Computed values

PBEsol run on tetragonal V4Mo3Co (space group #123), Mn replacing Mo (8-fold site), substitution level 1/12 finished: density of electronic states g(E) within roughly 0.4 eV on either side of the Fermi level = 0.931 states/eV per atom, spin polarization near EF = 8.23 %, total spin moment per cell = 4.127 Bohr magnetons, largest atomic spin magnetic moment = 0.891 Bohr magnetons
HSE06 run on Cu2V2O7 (space group Fdd2), (010) surface, 10.2 Å film (remark: not the ground state) finished: average nearest-neighbor distance ⟨dNN⟩ = 1.716 Å, slab thickness between the outermost nuclei = 9.397 Å, minimum interatomic distance = 1.641 Å
PBEsol run on monoclinic WO3 (space group #14) finished: cell parameter a = 7.622 Å, lattice constant b = 7.509 Å, c-axis length = 10.78 Å, interaxial angle β in the conventional cell = 134.8 degrees; vs experiment: a = 7.297, b = 7.528, c = 7.68 Å (monoclinic, powder, P21/n setting, XRD Rietveld refinement, on the paper's own axes)
PBEsol run on tetragonal Y4HfN5 (space group #87) finished: density of electronic states g(E) within roughly 0.2 eV on either side of the Fermi level = 0.137 states/eV per atom, Hill-averaged shear modulus GH = 142.7 GPa, Young's modulus (Voigt–Reuss–Hill average) = 342.8 GPa, C11 = 389.9 GPa, C12 = 95.64 GPa, C13 = 87.51 GPa
r²SCAN run on rhombohedral Tl2MnSnCl6 (11-20) (space group #148), 3.7 Å thick film (remark: not the ground state) finished: average nearest-neighbor distance ⟨dNN⟩ = 2.647 Å, slab thickness between the outermost nuclei = 2.631 Å, minimum interatomic distance = 2.308 Å
rMS-RPBEl run on trigonal Hf3NbAl2C2 (space group #156), neutral native C interstitial, 32-atom supercell, elemental reference states (remark: doubtful: it includes the strain energy of another functional's geometry) finished: defect formation enthalpy ΔHf = 1.17 eV
PBEsol+SOC run on triclinic Zr6RuS (space group #2) finished: density of electronic states g(E) within roughly 0.4 eV on either side of the Fermi level = 0.782 states/eV per atom
r²SCAN run on orthorhombic Cr9CoIr2 (space group #71) (remark: doubtful: it relaxed to a cell whose proportions differ from the given one's by over 8%) finished: total magnetic moment per atom = 0.74 μ_B/atom
PBEsol run on InGa2N2As (space group Imm2), (010) surface, 5.4 Å film finished: electron work function = 4.21 eV
PBEsol run on monoclinic Nb8W2Mo (110) (space group #12), 8.5 Å thick film finished: electron work function = 3.94 eV
HSE06 run on SrIrZn2 (space group P63/mmc), (10-10) surface, 7.4 Å film finished: calculated Eg = 0.00 eV
PBEsol run on Cr2Pt9Cu (space group P4/mmm), Ti substituting for Cr, 1 in 8 finished: density of electronic states g(E) within roughly 0.4 eV on either side of the Fermi level = 1.063 states/eV per atom, spin polarization near EF = 35.35 %, total spin moment per cell = 16.99 Bohr magnetons, largest atomic spin magnetic moment = 2.633 Bohr magnetons
PET-OMat-S (machine-learned potential) run on Ca2Pd6Si (space group R-3m), (0001) surface, 5.0 Å film (remark: doubtful) finished: γ_surf = 0.98 J/m2
rev-vdW-DF2 run on Ba6Cu3Al2Ga19 (space group C2), middle pair (remark: doubtful: it includes the strain energy of another functional's geometry) finished: pair interaction energy (negative = attractive) = 0.031 eV
HSE06 run on Ti4AlSiN2 (space group P-6m2), (11-20) surface, 4.4 Å film (remark: doubtful: it includes the strain energy of another functional's geometry) finished: γ_surf = 2.28 J/m2
MACE-MPA-0 (machine-learned potential) run on rhombohedral Ga8As3PSb4 (space group #166) finished: Hill-averaged shear modulus GH = 24.47 GPa, Young's modulus (Voigt–Reuss–Hill average) = 63.65 GPa, C11 = 87.93 GPa, C12 = 35.41 GPa, C13 = 42.01 GPa, C33 = 66.82 GPa
PBEsol+DMFT run on rhombohedral Zr3VN4 (space group #166), Ti replacing vanadium, substitution level 1/4 finished: largest long-lived d-shell local moment in the paramagnetic state = 1.596 Bohr magnetons, largest unscreened (instantaneous) d-shell local moment = 2.256 Bohr magnetons
HSE12 run on orthorhombic SrBiAs (space group #63) finished: calculated Eg = 0.00 eV
PBEsol run on trigonal IrRhNiAl3 (space group #156), Hg replacing Al (next to 3 Ir, 2 Ni and 3 Rh), substitution level 1/18 (remark: doubtful) finished: substitution energy = 2.81 eV
HSE06 run on tetragonal RaZnPF (space group #129) finished: cell parameter a = 4.216 Å, c-axis length = 9.786 Å
LDA run on orthorhombic Hf3Zr2TiAg6 (space group #35) finished: density of electronic states g(E) within roughly 0.4 eV on either side of the Fermi level = 0.520 states/eV per atom, HfZrAg2–HfTiAg2 mixing energy (P4mm endmembers as reference) = 8.928 meV atom⁻¹
HSE06 run on TaMn2S6, Se replacing S (next to 2 Mn and 1 Ta) in a sheet, substitution level 1/18 (remark: doubtful: this k-mesh is coarse for a metal) finished: electron work function = 5.20 eV
OFR2 run on trigonal Zr2TiMo3N6 (space group #149), neutral Zr monovacancy (site 2 of 2), 36-atom supercell, elemental reference states (remark: doubtful: it includes the strain energy of another functional's geometry) finished: defect formation enthalpy ΔHf = 3.05 eV
r²SCAN+rVV10 run on NiC2N2S2 (space group C2/m) finished: largest atomic spin magnetic moment = 1.490 Bohr magnetons; vs experiment: ordered moment = 1.75 μB (for Ni, at 1.5 K, by neutron diffraction, on a powder)